Pb3MgS4 (Amm2); MACE-MPA-0 (machine-learned potential) (remark: without LO-TO splitting); highest optical phonon frequency at Γ 297 cm^-1
Sn3S5Se (R3); r2SCAN+rVV10 (remark: without LO-TO splitting); highest optical phonon frequency at Γ 335 cm^-1
MgZnSn2As4 (Pc); HSE06 hybrid DFT (remark: without LO-TO splitting); highest optical phonon frequency at Γ 296 cm^-1
strontium hexafluorogermanate (SrGeF6) (R-3); HSE06 hybrid DFT (remark: without LO-TO splitting); highest optical phonon frequency at Γ 655 cm^-1
B2S6SnTi (R-3), +0.5% biaxial strain in the (0001) plane; PET-OMat-S (machine-learned potential) (remark: without LO-TO splitting); highest optical phonon frequency at Γ 795 cm^-1
lutetium copper oxide (LuCuO2) (P63/mmc); r2SCAN meta-GGA (remark: without LO-TO splitting); highest optical phonon frequency at Γ 743 cm^-1
BiSbTe5 (Cm), -3% uniaxial strain along [010], other dimensions held; rVV10 (remark: without LO-TO splitting); highest optical phonon frequency at Γ 162 cm^-1
AgMg2GaO4 (I-42m), +1.12% shear strain between [001] and [100]; DFT (PBEsol) (remark: without LO-TO splitting); highest optical phonon frequency at Γ 631 cm^-1
intermetallic TiCr5 (C2/m); HSEsol (remark: without LO-TO splitting); highest optical phonon frequency at Γ 384 cm^-1
BrCl5CsGeTl (Imm2); r2SCAN meta-GGA (remark: without LO-TO splitting); highest optical phonon frequency at Γ 300 cm^-1
SrCa2F6 (P-31m); DFT-LDA (remark: without LO-TO splitting); highest optical phonon frequency at Γ 411 cm^-1
RbSrMgIn (F-43m); DFT (PBEsol) (remark: without LO-TO splitting); highest optical phonon frequency at Γ 133 cm^-1
copper(I) tetracyanoborate (CuBC4N4) (P-43m), +2.4% biaxial strain in the (111) plane; r2SCAN meta-GGA (remark: without LO-TO splitting); highest optical phonon frequency at Γ 2305 cm^-1
ordered WS1.5Te0.5 (P3m1), +2% uniaxial strain along [11-20], other dimensions held; rVV10 (remark: without LO-TO splitting); highest optical phonon frequency at Γ 394 cm^-1
NbPt3 (P4/mmm); HSE06 hybrid DFT (remark: without LO-TO splitting); highest optical phonon frequency at Γ 233 cm^-1
Fr2CdH4 (I4/mmm); HSE06 hybrid DFT (remark: without LO-TO splitting); highest optical phonon frequency at Γ 1076 cm^-1
CrF6GeIn (P3), on the lattice of InSnCrF6; r2SCAN+rVV10 (remark: doubtful; without LO-TO splitting); highest optical phonon frequency at Γ 567 cm^-1
strontium platinum arsenide (SrPtAs2) (P2/m); HSE06 hybrid DFT (remark: without LO-TO splitting); highest optical phonon frequency at Γ 235 cm^-1
Rb2HgSe (Fm-3m); DFT (PBEsol) (remark: without LO-TO splitting); highest optical phonon frequency at Γ 88 cm^-1
cesium titanium selenide (Cs2TiSe3) (Cmcm); r2SCAN meta-GGA (remark: without LO-TO splitting); highest optical phonon frequency at Γ 354 cm^-1
rock-salt gallium nitride (Fm-3m), +3% biaxial strain in the (110) plane; r2SCAN meta-GGA (remark: without LO-TO splitting); highest optical phonon frequency at Γ 225 cm^-1; vs experiment: unstrained GaN (F-43m): highest zone-centre phonon 552 cm⁻¹
ordered Sn0.1Si0.9 (Imm2); PET-OMAD-S (machine-learned potential) (remark: without LO-TO splitting); highest optical phonon frequency at Γ 492 cm^-1
Pb4SSe2Te (R3m), at 2 GPa; GFN1-xTB (tight binding) (remark: without LO-TO splitting); highest optical phonon frequency at Γ 273 cm^-1
manganese platinum germanide (Mn2PtGe) (P4/mmm), -3.6% uniaxial strain along [100]; r2SCAN meta-GGA (remark: doubtful; without LO-TO splitting); highest optical phonon frequency at Γ 258 cm^-1
Mg2Pd3In (R-3m); DFT (PBEsol) (remark: without LO-TO splitting); highest optical phonon frequency at Γ 303 cm^-1
AgNiGaAl (P4mm); DFT (PBEsol) (remark: without LO-TO splitting); highest optical phonon frequency at Γ 295 cm^-1
HfSn3O8 (P-4m2), -1.5% uniaxial strain along [001]; DFT (PBEsol) (remark: without LO-TO splitting); highest optical phonon frequency at Γ 733 cm^-1
Ir3Au (R-3m), +1% biaxial strain in the (0001) plane; r2SCAN meta-GGA (remark: without LO-TO splitting); highest optical phonon frequency at Γ 201 cm^-1
ordered Sc0.25Al0.75N (R3m), +1.5% biaxial strain in the (0001) plane; DFT (PBEsol) (remark: without LO-TO splitting); highest optical phonon frequency at Γ 791 cm^-1
platinum copper antimonide (PtCuSb2) (P-3m1); PET-OMAD-S (machine-learned potential) (remark: without LO-TO splitting); highest optical phonon frequency at Γ 211 cm^-1
ruthenium germanide (RuGe2) (C2/m); PET-MAD-S 1.6 (machine-learned potential) (remark: without LO-TO splitting); highest optical phonon frequency at Γ 314 cm^-1
copper silicide (Cu3Si2) (C2/m); r2SCAN meta-GGA (remark: without LO-TO splitting); highest optical phonon frequency at Γ 355 cm^-1